BaAs2P (C2/m)
functional: DFT (r2SCAN)
formation energy: -0.77 eV/atom

GaW2C (No. 194)
functional: DFT (r2SCAN)
formation energy: 0.11 eV/atom

wolframite-type MnMoO4 (P2/c)
functional: r2SCAN+U+rVV10
formation energy: -2.07 eV/atom
experiment: MnMoO4 (C2/m): formation enthalpy -284.8 kcal/mol (298 K, solution calorimetry)

calcium polonide (No. 225)
functional: r2SCAN+rVV10
formation energy: -1.63 eV/atom

FeNi12Ge3 (Im-3m)
functional: DFT (r2SCAN)
formation energy: -0.19 eV/atom

GaZnAgTe3 (No. 8)
functional: r2SCAN+rVV10
formation energy: -0.36 eV/atom

AuAg8 (No. 139)
functional: r2SCAN+rVV10
formation energy: -0.03 eV/atom

SrTeO4 (Pbcn)
functional: r2SCAN+rVV10
formation energy: -2.04 eV/atom

La8Hf15Ir16Zn (P-4m2), no spin
functional: DFT (r2SCAN)
formation energy: -0.88 eV/atom

La8V7WO32 (P1)
functional: DFT-PBEsol
formation energy: -3.02 eV/atom

Zr6GaN4 (No. 63)
functional: DFT (r2SCAN)
formation energy: -1.56 eV/atom

Zr3Th2Si4 (No. 14)
functional: DFT (r2SCAN)
formation energy: -0.91 eV/atom

Ga7Ta8ReF48 (P1)
functional: DFT (r2SCAN)
formation energy: -2.97 eV/atom

RhTaTe4 (No. 31)
functional: r2SCAN+rVV10
formation energy: -0.47 eV/atom

spinel ZnIn2O4 (Fd-3m)
functional: hybrid DFT (HSE06)
formation energy: -1.58 eV/atom

InGaAsP (R3m)
functional: DFT (r2SCAN)
formation energy: -0.41 eV/atom

WIn15Se16S8 (No. 1)
functional: r2SCAN+rVV10
formation energy: -0.54 eV/atom

phosphorus trioxide (No. 11)
functional: HSE06+D3
formation energy: -1.57 eV/atom
experiment: formation enthalpy -1600 kJ/mol (bomb combustion calorimetry)

TaV2C2 (R-3m)
functional: DFT-PBEsol
formation energy: -0.57 eV/atom

PbMgCa (No. 62)
functional: DFT (r2SCAN)
formation energy: -0.58 eV/atom

V2GdO4 (No. 74)
functional: hybrid DFT (HSE06)
formation energy: -2.95 eV/atom

Ge3Te2Se (No. 156)
functional: r2SCAN+rVV10
formation energy: -0.08 eV/atom

Al2K2Sb2O7 (No. 164)
functional: DFT (r2SCAN)
formation energy: -2.34 eV/atom

Y2Ba3O6 (No. 139)
functional: DFT (r2SCAN)
formation energy: -3.24 eV/atom

La2BaO2 (No. 139)
functional: DFT (r2SCAN)
formation energy: -2.43 eV/atom

La2SnO (Cmcm)
functional: r2SCAN+rVV10
formation energy: -2.09 eV/atom

Mg3(BO3)2 (Pnnm)
functional: DFT (r2SCAN)
formation energy: -2.88 eV/atom

iron orthosilicate olivine
functional: DFT (r2SCAN)
formation energy: -2.01 eV/atom
experiment: formation enthalpy -1479.9 kJ/mol (fayalite, 298 K)

Nb2SrO4 (No. 57)
functional: r2SCAN+rVV10
formation energy: -2.94 eV/atom

TiSi2O6 (No. 15)
functional: hybrid DFT (HSE06)
formation energy: -2.99 eV/atom

hafnium molybdate (No. 12)
functional: optB86b-vdW
formation energy: -2.49 eV/atom

Y3Si2 (No. 127)
functional: DFT (LDA)
formation energy: -0.79 eV/atom